| Crystal | Space group | System | lab value | Theory | Remark | Result |
|---|---|---|---|---|---|---|
| rhombohedral Bi2Se3 | #166 | atomically thin sheet, 2 layers thick | Bi2Se3 (tetradymite-type layered, R-3m): optical gap = 0.58 eV (few layers, film, 4 layers, optical absorption) | DFT-LDA | - | calculated minimum direct energy gap 0.487 eV |
| FeGa2Hf6 | #189 | neutral Fe-on-Hf antisite (13-fold site), 27-atom supercell, elemental reference states | - | GGA-PBEsol | - | ΔEf 1.38 eV |
| Sr2TiTaO6 | P4/mmm | neutral Sr vacancy, 30-atom cell | - | GGA-PBEsol | - | density of states within about 0.4 eV of the Fermi energy 0.131 states/eV per atom |
| AgI4In | #10 | atomically thin sheet, 1-layer-thick film | - | PBE+D3 | - | cleavage energy 0.25 J/m2 |
| BaFNSr | #160 | - | - | GGA-PBEsol | doubtful | hole conductivity effective mass (directional harmonic mean) 3.772 m_e |
| ordered PbSe0.5Te0.5 | #166 | neutral vacant Se site, 28-atom supercell, elemental reference states | - | MACE-MPA-0 (machine-learned potential) | - | ΔEf 1.83 eV |
| ordered Mg0.5Cd0.25Zn0.25O | #123 | N replacing O (next to 2 Cd and 4 Mg), sublattice concentration 1/16 | - | PBE+D3(BJ) | - | calculated energy gap between occupied and unoccupied states 0.000 eV |
| As2Cd2Eu | #164 | (0001) slab, slab thickness = 7.1 Å | - | r²SCAN | doubtful: it includes the strain energy of another functional's geometry | E_surf 0.52 J/m2 |
| Ag3Sn | - | (100) film, about 7 Å thick | - | GGA-PBEsol | - | unit cell dimension a 5.146 Å; unit-cell parameter b 5.918 Å; avg. NN distance rNN 2.912 Å; distance between the outermost atomic planes 4.998 Å |
| tetragonal scheelite BiO4V | - | In replacing Bi, sublattice concentration 1/4 | - | r²SCAN | - | unit cell dimension a 5.065 Å; unit-cell parameter c 11.45 Å; average bond length at the dopant site (8 nearest neighbors) 2.338 Å; change in average atomic volume -3.618 % |
| rocksalt LaSe | - | - | volume = 27.65 Å³/atom (diffraction) | MACE-MPA-0 (machine-learned potential) | - | cell volume per atom 28.4 Å³/atom |
| C2SiTi | #156 | In replacing Ti (site 2 of 3), sublattice concentration 1/9 | - | GGA-PBEsol | - | unit cell dimension a 3.176 Å; unit-cell parameter c 16.09 Å; average bond length at the dopant site (4 nearest neighbors) 2.189 Å; change in average atomic volume 1.345 % |
| AgF2Li | #31 | (110) slab, slab thickness = 8.5 Å | - | WC | - | E_vac − E_CBM 4.62 eV |
| SiYb | #63 | (001) slab, slab thickness = 9.6 Å | - | r²SCAN | - | density of states within about 0.2 eV of the Fermi energy 0.241 states/eV per atom |
| Li2Au5 | C2/m | - | - | PW91 | - | calculated band gap Eg 0.00 eV |
| α-OPb | - | atomically thin sheet, 3 layers thick | - | DFT-LDA | - | cleavage energy 0.33 J/m2 |
| nitratine (NaNO3) | R-3c | Ge substituting for N, 1 in 6 | - | r²SCAN | - | unit cell dimension a 5.164 Å; unit-cell parameter c 16.52 Å; average bond length at the dopant site (3 nearest neighbors) 1.688 Å; change in average atomic volume 4.460 % |
| layered CoLiO2 | - | P replacing O, sublattice concentration 1/14 | - | GGA-PBE | - | cell spin magnetic moment 0.969 Bohr magnetons; max. atomic spin moment ms 0.182 Bohr magnetons |
| ordered Ge1.5Si1.5N4 | #5 | B replacing Si (site 2 of 2), sublattice concentration 1/6 | - | GGA-PBE | - | unit cell dimension a 9.348 Å; unit-cell parameter b 6.610 Å; unit-cell parameter c 6.579 Å; average bond length at the dopant site (4 nearest neighbors) 1.625 Å; change in average atomic volume -2.441 % |
| AuPdSn8 | #21 | (010) slab, slab thickness = 11.5 Å | - | r²SCAN | doubtful: it includes the strain energy of another functional's geometry | E_surf 0.42 J/m2 |
| ordered Mg0.75Zn0.25S | #187 | - | - | GGA-PBEsol | - | calculated widest gap in the density of states around EF 1.618 eV; calculated energy gap between occupied and unoccupied states 1.618 eV |
| alpha-NaFeO2-type SrHfN2 | R-3m | neutral Sr interstitial, 28-atom cell, from the pure elements | - | GGA-PBEsol | - | ΔEf 8.11 eV |
| Chevrel-phase BaMo6S8 | - | Bi replacing Mo, 16.7% Bi-doped | - | GGA-PBEsol | - | density of states within about 0.4 eV of the Fermi energy 0.443 states/eV per atom |
| ordered Mg0.5Zn0.5O | #31 | Ag replacing Zn, +1% (001) epitaxial strain ({100} in tetragonal indexing), dopant fraction 1/8 | Mg0.5Zn0.5O (alloy): band gap = 4.5 eV (film) | GGA-PBEsol | - | calculated widest gap in the density of states around EF 1.255 eV; calculated energy gap between occupied and unoccupied states 0.000 eV |